Calculated properties

ordered In₀.₂₅Al₀.₇₅As [#38], -1.5% equibiaxial strain in (010) / r2SCAN / energy relative to the unstrained cell: 4.983 meV/atom / mean in-plane stress, positive in tension: -2.237 GPa
NbFeBa₂O₆ [#123] / HSEsol (remark: not the ground state) / largest spin moment on one atom: 4.019 μB
K2TaNbO6 [R3m] / PBE (remark: doubtful) / hole mass (harmonic mean over directions): 1.686 m_e
rutile-type CoF₂, -2.4% equibiaxial strain in (001) / PET-OMat-S (machine-learned potential) / volume: 11.8 Å³/atom; vs experiment: unstrained CoF2 (P42/mnm): volume = 11.69 Å³/atom (diffraction)
SnSi2Ge3 [I-4m2] / SevenNet-l3i5 (machine-learned potential) / elastic constant C44: 30.41 GPa
GeBi4Te7 [P-3m1], at 4 GPa / B3LYP (remark: doubtful: the step to a band edge, which was taken from another method's bands, may not hold here) / calculated band gap: 0.94 eV; vs experiment: GeBi4Te7 (P-3m1) at ambient pressure: band gap = 0.21 eV (electrical resistivity)
MoNbTe4 [P-6m2] / rVV10 / density of states within about 0.2 eV of the Fermi level: 0.577 states/eV per atom
ordered W₀.₅Mo₀.₅Se₂, two-dimensional structure / optB88-vdW / electron affinity: 3.96 eV
Ga4S3Se3 [P2/m] / WC / calculated band gap: 0.00 eV
ordered GaTe₀.₂₅Se₀.₅S₀.₂₅ [#156], -3% equibiaxial strain in (0001) / HSE06 / calculated smallest direct gap: 1.329 eV
ThCN [#12], +2% equibiaxial strain in (100) / PBEsol / energy relative to the unstrained cell: 4.140 meV/atom / mean in-plane stress, positive in tension: 2.514 GPa
Ni₂Pt₂Co₂RuMn [#123] / MACE-MPA-0 (machine-learned potential) / energy of formation: -0.04 eV/atom
Pt [Fm-3m] / PBE / bulk modulus: 249 GPa; vs experiment: bulk modulus = 278.3 GPa (fcc)
ordered Ga₀.₂₅Al₀.₇₅P [#8] / LDA / calculated smallest direct gap: 1.778 eV
Al3Pt2 [P-3m1] / PBE / calculated band gap: 0.00 eV
Cr₂CaBa₂O₇ [#63] / PBE+U / net moment: 0.33 μB/atom
MnBaO₃ [#185], +0.5% uniaxial strain parallel to [0001] / PBEsol / largest spin moment on one atom: 2.707 μB / energy relative to the unstrained cell: 0.151 meV/atom / uniaxial stress, positive in tension: 1.063 GPa; vs experiment: MnBaO3 (P63cm): ordered moment = 1.31 μB (for Mn, at 1.7 K, by neutron diffraction, on a powder)
ordered Hf₀.₆Zr₀.₄C [#166], -1% uniaxial strain parallel to [0001] / PBEsol / volume: 12.4 Å³/atom
4H-SiC, +2.4% equibiaxial strain in (0001) / PBE / energy relative to the unstrained cell: 20.31 meV/atom / mean in-plane stress, positive in tension: 12.58 GPa
rhombohedral MoS₂ / r2SCAN+rVV10 / lowest optical phonon at the zone centre (negative if imaginary): 287.6 cm⁻¹
NiIrGeSi [#6] / SevenNet-0 (machine-learned potential) (remark: doubtful: it relaxed to a cell whose proportions differ from the given one's by over 8%; without LO-TO splitting) / top optical phonon: 365 cm-1
Ag2PbO2 [C2/c], -3% uniaxial strain along [100] / HSE06@PBE / calculated smallest direct gap: 2.804 eV
Li2TaNbO6 [R3] / PBEsol / lattice constant a: 5.134 Å / lattice constant c: 13.79 Å / density: 6.073 g/cm³ / mean distance to the nearest neighbour: 1.931 Å
cubic ZrSrO₃ / PBE / shear modulus (Hill average): 91.11 GPa / Young's modulus (Hill average): 227.9 GPa / elastic constant C11: 311.7 GPa / elastic constant C12: 72.69 GPa / elastic constant C44: 75.90 GPa; vs experiment: ZrSrO3 (perovskite, Pnma): Young's modulus = 170 GPa
KInSe2 [I-42d] / PBE0+D3(BJ) / calculated smallest direct gap: 2.881 eV; vs experiment: KInSe2 (C2/c): band gap = 2.71 eV (film, UV/visible spectroscopy)
SnZrMg₄O₈ [#10], +4.5% equibiaxial strain in (001) / LAK / mean electron mass: 0.40 m_e
NbBiBa₂O₆ [#123] / PBE / volume: 16.3 Å³/atom
Al₅Ni [#12], -3% uniaxial strain parallel to [100] / PBEsol / density of states within about 0.2 eV of the Fermi level: 0.352 states/eV per atom
NbBiSi₂ [#186] / PBE+D3(BJ) / volume: 25.6 Å³/atom
TiZrN2 [P4/mmm] / PBE / lattice constant a: 3.150 Å / lattice constant c: 4.442 Å / density: 6.296 g/cm³ / mean distance to the nearest neighbour: 2.221 Å / shortest distance from N to its first shell of neighbours: 2.221 Å / longest distance from N to its first shell of neighbours: 2.227 Å
ordered Ba₀.₅Sr₀.₅ZrO₃ [#25], -0.75% equibiaxial strain in (001) / r2SCAN / lattice constant a: 4.144 Å / lattice constant b: 8.287 Å / lattice constant c: 4.201 Å / density: 5.794 g/cm³ / mean distance to the nearest neighbour: 2.222 Å / shortest distance from O to its first shell of neighbours: 2.049 Å
InS [#194], relaxed from P63/mmc / PBE+D3(BJ) / volume: 26.1 Å³/atom; vs experiment: InS (Pnnm): volume = 23.29 Å³/atom (diffraction)